According to r²SCAN, Hg1 Mg1 O3 Zn1 [P2/m] has a lowest q = 0 optical phonon frequency ν_opt (minus sign if imaginary) of 67.58 1/cm, a mean high-frequency relative permittivity of 5.544 and a long-wavelength refractive index n_∞ averaged over polarisation directions of 2.355.

At the r²SCAN level, Mg2YSbO6 [R-3] shows a computed E_gap of 4.57 eV.

At the GGA-PBEsol level, Ga1 I1 O6 Pb1 [P312] ((0001) biaxial strain, ε_∥ = +1%, ε_⊥ = 0) shows an energy relative to the unstrained structure of 2.655 meV per atom and an average in-plane stress (tensile positive) of 3.005 GPa.

According to PET-OMat-S (machine-learned potential), C1 Ga1 Ti2 [R3m] has a bulk modulus of 133 GPa.

At the HSE level, Cd1 Cu2 Ge1 Se3 Te1 [Cm] (in the MgCu2GeTeSe3 lattice) shows a computed E_gap of 0.87 eV.

According to optB88-vdW, Au1 O4 Sb1 [I-4] has an orientationally averaged effective hole mass (harmonic average) of 2.476 mₑ.

According to PET-MAD-S 1.6 (machine-learned potential), CuAu-ordered AgInSe2 [P-4m2] has an atomic volume of 27.9 Å3/atom. Experimentally, AgInSe2 (I-42d) has a volume of 27.00 Å³/atom (diffraction).

At the r²SCAN+SOC level, Ba2 Sc1 Sr1 [P4mm] shows a lowest q = 0 optical phonon frequency ν_opt (minus sign if imaginary) of 41.69 1/cm.

At the r²SCAN+SOC level, La3Ga2 [I4/mmm] shows a computed E_gap of 0.00 eV.

At the MS2 level, Cd1 Pb3 S2 Se2 [R3m] shows a computed E_gap of 0.68 eV.

According to r²SCAN, Ag1 Al1 Sc1 Sn1 [Pmmm] has an atomic volume of 19.4 Å3/atom.

According to GGA-PBEsol, Hf1 Mg2 O4 [C2/m] (ε_biax = -1.5% in the (100) plane) has a lowest q = 0 optical phonon frequency ν_opt (minus sign if imaginary) of 146.6 1/cm, a mean high-frequency relative permittivity of 3.449 and a long-wavelength refractive index n_∞ averaged over polarisation directions of 1.857.

According to GGA-PBEsol, Cu4 Ge1 Si1 Te6 [Cm] has an E_form of -0.05 eV/atom.

At the HISS level, In2 Rh1 Sc3 [P4/mmm] shows a computed E_gap of 0.00 eV.

According to r²SCAN, Ag3 Pd5 [Cmmm] (under uniaxial strain of -0.8% in the [010] direction) has an atomic volume of 15.7 Å3/atom.

At the GAM level, Au1 Bi1 Te2 [R-3m] (in the InBiTe2 lattice) shows a lowest q = 0 optical phonon frequency ν_opt (minus sign if imaginary) of -68.45 1/cm.

At the DFT-LDA level, Ca1 N1 Ni2 Si2 [I4/mmm] shows a computed E_gap of 0.00 eV.

According to PET-MAD-S 1.6 (machine-learned potential), As1 Lu2 Te1 [R-3m] has a C44 of 63.38 GPa, a ν (Hill average) of 0.253, a speed of sound (longitudinal, polycrystalline) of 3.882 km s⁻¹, a polycrystalline transverse sound velocity of 2.232 km s⁻¹ and a Debye temperature (elastic) of 253.0 K.

At the SevenNet-0 (machine-learned potential) level, KNbF6 [Fm-3m] shows an atomic volume of 24.8 Å3/atom. In the lab, KNbF6 (P-4c2) shows a volume of 16.85 Å³/atom (diffraction).

At the WC level, Bi1 In6 Sb1 Te4 [C2/m] (remark: doubtful: it includes the strain energy of another functional's geometry) shows an E_form of -0.21 eV/atom.

At the r²SCAN+rVV10 level, Co1 In3 Ni2 [Cmmm] (in the Ni2AuIn3 lattice) shows a total magnetic moment per atom of 0.38 μ_B/atom.

At the GGA-PBEsol level, As2 Ga1 In3 Sb2 [Cm] shows an E_form of -0.12 eV/atom.

According to PET-MAD-S 1.6 (machine-learned potential), Li1 Rh1 Sb1 Y1 [F-43m] has an E_form of -0.88 eV/atom.

At the rVV10 level, S2 Se4 Zr3 [P-3m1] shows an atomic volume of 25.0 Å3/atom.

According to r²SCAN, In1 Ti1 Zr1 [P6_3/mmc] has a D_calc of 6.922 g/cm^3, a mean nearest-neighbour distance of 2.863 angstrom, an a-axis lattice constant of 4.863 angstrom, a length of lattice vector c of 5.947 angstrom and a mean bond length between the Ti site and its 11 nearest neighbours of 3.039 angstrom.

According to GGA-PBEsol, Al1 Ga2 N1 P2 [I-4m2] has a C13 of 79.04 GPa, a C33 of 154.6 GPa, a C44 of 68.13 GPa, a ν (Hill average) of 0.273, an empirical-model Hv of 8.497 GPa and a speed of sound (longitudinal, polycrystalline) of 6.748 km s⁻¹.

According to GGA-PBEsol, Al1 In3 Sb4 [Amm2] has an E_form of -0.08 eV/atom.

According to PBEsol+D3(BJ), In2 S1 Se1 Te1 [Cc] (remark: doubtful: it relaxed to a cell whose proportions differ from the given one's by over 8%) has an E_form of -0.38 eV/atom.

At the HISS level, In2 Se4 Zn1 [P-42m] (ε_biax = +2% in the (001) plane) shows a lowest q = 0 optical phonon frequency ν_opt (minus sign if imaginary) of 60.90 1/cm.

At the MACE-MPA-0 (machine-learned potential) level, Ti2Zn [P63/mmc] shows an E_form of -0.12 eV/atom.

According to r²SCAN, Ag1 Ca1 P1 [P6_3/mmc] has an atomic volume of 20.8 Å3/atom. In the lab, Ag1 Ca1 P1 (P-62m) shows a volume of 19.93 Å³/atom (diffraction).

At the r²SCAN level, Ag2 Mg1 Sn1 Te4 [P-42m] shows a D_calc of 5.367 g/cm^3, a mean nearest-neighbour distance of 2.790 angstrom, an a-axis lattice constant of 6.419 angstrom, a length of lattice vector c of 6.527 angstrom and a mean bond length between the Te site and its 4 nearest neighbours of 2.795 angstrom.